Simulation summary

When SrTa2O6 (Pnma) is measured, the volume is 13.12 Å³/atom (diffraction). According to r2SCAN meta-GGA, strontium metatantalate (C2/m) has a cell volume per atom of 14.7 A^3/atom.
At the AM05 level, NaLi2I3Br6 (C2/m) shows a cell volume per atom of 34.6 A^3/atom.
At the DFT (PBEsol) level, SrMgAsCl (R3m) (remark: doubtful: the cell is unstable against strain in DFT) shows a stiffness matrix element C11 of 66.43 GPa, a stiffness matrix element C12 of 19.52 GPa, a stiffness matrix element C13 of 8.19 GPa, a stiffness matrix element C33 of 24.64 GPa and a stiffness matrix element C44 of -3.83 GPa.
At the HSE06 hybrid DFT level, LaZnGa (Imm2) shows an enthalpy of formation of -0.61 eV per atom.
According to r2SCAN meta-GGA, Cs3RbN6Br2 (P4) has an enthalpy of formation of -0.83 eV per atom.
At the r2SCAN+rVV10 level, lithium hexachlorohafnate (R-3) (-2% strain applied along the [11-20] axis) shows a cell volume per atom of 21.9 A^3/atom.
According to GFN1-xTB (tight binding), 2H-SiGe (at 3 gigapascals) has a cell volume per atom of 22.4 A^3/atom.
At the r2SCAN+rVV10 level, FrGaS2 (C2/c) shows a calculated lowest direct bandgap of 3.561 eV.
At the r2SCAN meta-GGA level, CrFe4Pd (F-43m) shows a wavenumber of the lowest-lying optical phonon at the Brillouin zone centre (negative if imaginary) of 107.7 cm-1.
At the r2SCAN meta-GGA level, Ba2MgCdZn2Se6 (C2/m) (ε_biax = -1.6% in the (010) plane) (remark: without LO-TO splitting) shows a highest-frequency Γ mode without LO–TO splitting of 258 cm-1.
According to AM05+U, anti-ThCr2Si2-type Er2BiO2 (I4/mmm) has a density of states N(E) averaged over approximately E_F ± 0.2 eV of 1.914 states/eV per atom, a spin polarization near the Fermi level of -89.99 % and a largest atomic spin magnetic moment of 2.682 μB.
According to SevenNet-0 (machine-learned potential), Ba2Cd2O2SeTe (P3m1) (remark: without LO-TO splitting) has a highest-frequency Γ mode without LO–TO splitting of 419 cm-1.
According to SCAN+rVV10, La4N3 (Pm-3m) (using the Y4N3 cell parameters) has a density of states N(E) averaged over approximately E_F ± 0.2 eV of 0.348 states/eV per atom.
At the DFT (PBEsol) level, dititanium nitride (P-31m) (remark: without LO-TO splitting) shows a highest-frequency Γ mode without LO–TO splitting of 605 cm-1.
At the r2SCAN meta-GGA level, CdI2-type palladium ditelluride (-1.5% strain applied along the [0001] axis) shows a density of states N(E) averaged over approximately E_F ± 0.2 eV of 0.466 states/eV per atom, a mean magnitude of the group velocity on the Fermi surface of 6.565 10⁵ m/s, an energy relative to the unstrained structure of 0.800 meV/atom and a uniaxial stress σ (positive in tension) of -0.645 GPa.
According to AM05, Cd2BeSSe2 (P3m1) has an effective mass of electrons of 0.12 mₑ.